{"compound": "ordered HgSe₀.₅Te₀.₅", "space_group": "R3m, No. 160", "method": "PET-OMat-S+D3(BJ) (machine-learned potential)", "mean atomic volume [Å³/atom]": 32}
{"compound": "tungsten sulfide (WS₂)", "space_group": "P6₃/mmc, No. 194", "system": "+1.5% biaxial strain in the (0001) plane", "experimental value": "unstrained WS2 (P63/mmc): volume = 17.68 Å³/atom (diffraction)", "method": "SevenNet-l3i5+D3(BJ) (machine-learned potential)", "mean atomic volume [Å³/atom]": 18}
{"compound": "wurtzite AlAs", "space_group": "P63mc", "experimental value": "AlAs (F-43m): volume = 22.67 Å³/atom (diffraction)", "method": "RPBE", "mean atomic volume [Å³/atom]": 24}
{"compound": "intermetallic MnCoPd₃Ni₃", "space_group": "P4mm, No. 99", "system": "-2% uniaxial strain along [001]", "method": "PBE", "mean atomic volume [Å³/atom]": 13}